Simulation summary

Calculations on InGaS₃ (P6₃/mmc) with MACE-MPA-0 (machine-learned potential) (remark: without LO-TO splitting) yield a maximum zone-center phonon frequency (no LO-TO splitting) of 331 cm⁻¹.
Calculations on copper(II) selenide (P4/nmm) (ε_[110] = +0.8%, uniaxial) with PBE+D3(BJ) (remark: without LO-TO splitting) yield a maximum zone-center phonon frequency (no LO-TO splitting) of 238 cm⁻¹. When unstrained CuSe (hexagonal CuSe, P63/mmc) is measured, the highest zone-centre phonon is 262 cm⁻¹ (powder, micro-Raman spectroscopy).
With PBEsol, we obtain for CsSr₂AsCl₂ (P6̄m2) (strained +0.75% in shear between [0001] and [11̄00]) (remark: without LO-TO splitting) a maximum zone-center phonon frequency (no LO-TO splitting) of 184 cm⁻¹.
With PET-OMat-S (machine-learned potential), we obtain for ordered Mg₀.₇₅Hg₀.₂₅Se₀.₅Te₀.₅ (Pmmm) (remark: without LO-TO splitting) a maximum zone-center phonon frequency (no LO-TO splitting) of 241 cm⁻¹.